Compound; Space group; System; Functional; Result; experiment
ZnTe; -; at 1 GPa; LAK; calculated Eg 1.86 eV; ZnTe (F-43m) at ambient pressure: band gap 2.26 eV
Al3Ag; P4/mmm, #123; -; PBEsol; "elastic tensor component C33 167.2 GPa; elastic tensor component C44 40.81 GPa; Poisson's ratio (Voigt–Reuss–Hill average) 0.307; vL (polycrystal) 5.537 km s⁻¹; polycrystalline transverse sound velocity 2.922 km s⁻¹; Debye temperature ΘD from the average sound velocity 383.9 K"; -